Calculated properties

Within PBEsol, Ca₂Cd₄Zn₃Ga (P4̄m2, No. 115) is found to have a ΔEf of -0.2 eV per atom.
Sn₄GeSiC₂ (Pm, No. 6) (uniaxial [100] strain of +3%) was studied in r2SCAN, where its lattice constant a equals 6.635 Å, its lattice parameter b equals 3.909 Å, its unit-cell parameter c equals 7.029 Å, its calculated density equals 5.461 g/cm^3, its ⟨dNN⟩ equals 2.148 Å and its minimum distance from Sn to its nearest neighbors equals 2.293 Å.
Within HSE06, NpOSe (P4/nmm, No. 129) (uniaxial [100] strain of +1.6%) (remark: doubtful: the cells may be in different spin or electronic states, so their differences needn't come from the stated change) is found to have a magnetic moment per atom of 1.0 Bohr magnetons per atom.
rock-salt BaO (Fm3̄m, No. 225) (shear strain of +1.5% between the [001] and [110] directions) was studied in WC (remark: doubtful), where its mh* (harmonic average over directions) equals 0.998 m₀.
Within rev-vdW-DF2, Y₂S₂Se (R3̄m, No. 166) is found to have a K0 of 33 GPa.
Be₆CdHgS₈ (F4̄3m, No. 216) was studied in HSE06, where its calculated direct gap Eg,dir equals 3.630 eV and its 50th-percentile optical transition energy equals 8.037 eV.
Mg2PtSn (Cmc21) was studied in r2SCAN, where its ΔEf equals -0.6 eV per atom.
Within PBEsol, orthorhombic perovskite PbZrO₃ (Pbam, No. 55) (under biaxial strain of +3% in the (001) plane) is found to have a V/N of 15 Å^3/atom. Experimentally, unstrained PbZrO3 (Pbam) has a volume of 14.25 Å³/atom (300 K, diffraction).
Within PET-OMat-S (machine-learned potential), PuRu₃C (Pm3̄m, No. 221) is found to have a lowest ω_opt(Γ) (< 0 if imaginary) of 100.3 cm^-1.
Within HSE06, NaMgSbI₆ (P312, No. 149) is found to have a calculated direct gap Eg,dir of 3.000 eV.
Pb₂AlNbO₆ (Fm3̄m, No. 225) (uniaxial [110] strain of +1.2%) was studied in HSE06, where its calculated direct gap Eg,dir equals 3.629 eV, its mh* (harmonic average over directions) equals 0.415 m₀, its strain energy per atom equals 1.277 meV/atom and its tension-positive uniaxial stress equals 3.062 GPa.
Sc₆Ni₂Ru₃ (Immm, No. 71) was studied in PBEsol, where its calculated VBM–CBM gap equals 0.0 eV.
Within LAK, Ta₃V₃N₁₀ (Amm2, No. 38) (under biaxial strain of +1% in the (001) plane) is found to have a V/N of 12 Å^3/atom.
Within EAM (force field), Ti₅Mo₄Al (P4/mmm, No. 123) is found to have a K0 of 146 GPa.
GaSF (P3m1, No. 156) (at p = 1 GPa) was studied in HSE06+D3, where its calculated direct gap Eg,dir equals 4.643 eV and its mh* (harmonic average over directions) equals 0.567 m₀.
Ni8Zn (I4/mmm) (-2% uniaxial strain along [110]) was studied in PBEsol, where its lattice constant a equals 7.352 Å, its unit-cell parameter c equals 3.514 Å, its calculated density equals 9.357 g/cm^3, its ⟨dNN⟩ equals 2.427 Å, its minimum distance from Ni to its nearest neighbors equals 2.420 Å and its maximum first-shell Ni–neighbour separation r_max equals 2.503 Å.
Within LDA, cubic SrVO₃ (Pm3̄m, No. 221) (shear strain of +6.75% between the [110] and [001] directions) (remark: doubtful) is found to have a strain energy per atom of 19.55 meV/atom and a shear stress of 8.587 GPa.
W₄S₆TeSe (P1, No. 1) was studied in r²SCAN+D3(BJ), where its V/N equals 19 Å^3/atom.
Na₄Y₂ScInS₈ (C2/m, No. 12) (under biaxial strain of +3% in the (100) plane) was studied in r2SCAN, where its maximum first-shell Y–neighbour separation r_max equals 2.775 Å and its ε⊥ (normal to the (100) plane) equals -1.485 %.
Within r²SCAN-L, AsAl3N3Sb (Cm) (on the lattice of InAl3N3Sb) is found to have an electronic density of states near the Fermi level (within about 0.2 eV) of 0.106 states/eV per atom.
SiH₈ (I4̄m2, No. 119) (at p = 1 GPa) was studied in HSE06+D3 (remark: doubtful: two programs disagree under rev-vdW-DF2), where its V/N equals 10 Å^3/atom.
Ga₃AsTe₃ (R3m, No. 160) was studied in PET-OMAD-S (machine-learned potential), where its V/N equals 27 Å^3/atom.
Within PET-OMat-S (machine-learned potential), KNaLiNiO₂ (I4̄m2, No. 119) is found to have a V/N of 15 Å^3/atom.
Within HSE06, YZnSn (P63/mmc) (+1% biaxial strain in the (0001) plane) is found to have a calculated VBM–CBM gap of 0.0 eV.
Sr₂RhPtSi₂ (P4̄m2, No. 115) (lattice parameters set to Sr₂RhCoSi₂ values) was studied in HSE06, where its calculated VBM–CBM gap equals 0.0 eV.
Within LDA, Sr₂Ca₃Ir₂ (C2/m, No. 12) is found to have a ΔEf of -0.3 eV per atom.
Sn₄Pb₂Se₃Te₃ (P2/m, No. 10) (at p = 2 GPa) was studied in r2SCAN, where its lattice constant a equals 7.522 Å, its lattice parameter b equals 4.367 Å, its unit-cell parameter c equals 10.72 Å, its calculated density equals 7.114 g/cm^3, its ⟨dNN⟩ equals 3.039 Å and its average of the 6 shortest interatomic distances from the Pb site equals 3.132 Å.
Within vdW-DF3-opt1, Ti2RuNiBi2 (I-42d) is found to have a calculated direct gap Eg,dir of 0.587 eV.
Ba₄SrCdN₂Bi₂ (Cmmm, No. 65) was studied in r2SCAN, where its calculated VBM–CBM gap equals 0.2 eV.
Ba₂PBr (R3̄m, No. 166) was studied in rSCAN (remark: doubtful), where its mh* (harmonic average over directions) equals 1.632 m₀.
Within r²SCAN+D3(BJ), C₅H₄Br₂OS₂ (C2/c, No. 15) (at p = 1 GPa) is found to have a lowest ω_opt(Γ) (< 0 if imaginary) of 47.63 cm^-1.
Within MN15-L, BaPtS₃ (P6₃/mmc, No. 194) is found to have a calculated direct gap Eg,dir of 1.385 eV.